Simulation summary

| Crystal | Space group | Theory | Cell volume per atom [Å^3/atom] | experimental value |
|---|---|---|---|---|
| hexagonal Laves phase ScFe2 | P6_3/mmc, no. 194 | r²SCANh | 15.2 | ScFe2 (Fd-3m): volume = 14.53 Å³/atom (diffraction) |
| RbInS2 | C2/c, no. 15 | revPBE+D3 | 29.8 | volume = 29.33 Å³/atom (diffraction) |
| WAl4 | Cm, no. 8 | B3LYP | 16.4 | - |
| cubic cesium tin chloride | Pm-3m, no. 221 | PBE0 | 35.2 | volume = 33.35 Å³/atom (diffraction) |
| magnesite (MgCO3) | R-3c | LDA | 8.9 | volume = 9.29 Å³/atom (diffraction) |
| La3CuGeSe7 | P6_3, no. 173 | r²SCAN0 | 25.8 | volume = 25.46 Å³/atom (diffraction) |
| fergusonite lanthanum niobate | - | r²SCAN+D3 | 13.8 | volume = 13.95 Å³/atom (diffraction) |
| stibnite antimony trisulfide | Pnma, no. 62 | PET-MAD (a learned potential that was trained on r²SCAN), at its own relaxed structure and not DFT's | 26.1 | volume = 24.25 Å³/atom (173 K, diffraction) |